DFT results

compound, symmetry, theory, result, expt.
(Cl2)2·H2O, "Fdd2, orthorhombic", r²SCAN+D4, magnetic moment 0.00 Bohr magnetons per atom, -
AgAuSe3, C2/c, r²SCAN+rVV10, theoretical E_g 0.59 eV, -
CsFeVO4 (cesium iron vanadium oxide), "I-4, tetragonal", r²SCAN, magnetic moment 0.57 Bohr magnetons per atom, -
RbNaMn2P2 (rubidium sodium manganese phosphide), "P4/nmm, tetragonal", r²SCAN, formation energy per atom -0.68 eV per atom, -
TlPbI3 (thallium lead iodide), "Cmcm, orthorhombic", DD-RSH-CAM with spin-orbit coupling, theoretical E_g 2.41 eV, "band gap = 2.17 eV (single crystal, UV-vis-IR absorption spectroscopy)"
Sr-Pt-Zn-Ga compound SrPt2ZnGa, "I4mm, tetragonal", r²SCAN, formation energy per atom -0.77 eV per atom, -
wurtzite HgTe, "P6_3mc, hexagonal", r²SCAN, magnetic moment 0.00 Bohr magnetons per atom, -
MoBe4C3 (molybdenum beryllium carbide), "P6_3/mmc, hexagonal", r²SCAN, theoretical smallest valence-to-conduction band separation at the same k-point 0.50 eV, -
ZrSnS3, Pnma, GGA-PBE, theoretical smallest valence-to-conduction band separation at the same k-point 1.06 eV, "band gap = 1.21 eV (powder, optical measurement)"
YTa2N2 (yttrium tantalum nitride), "R-3m, rhombohedral", r²SCAN, bulk modulus 247 GPa, -
Ni4SnAs3 (nickel tin arsenide), "Imm2, orthorhombic", r²SCAN, theoretical E_g 0.00 eV, -
MnSbS2Br, "C2/m, monoclinic", GGA-PBE, volume per atom 23.5 Å3/atom, volume = 23.38 Å³/atom (diffraction)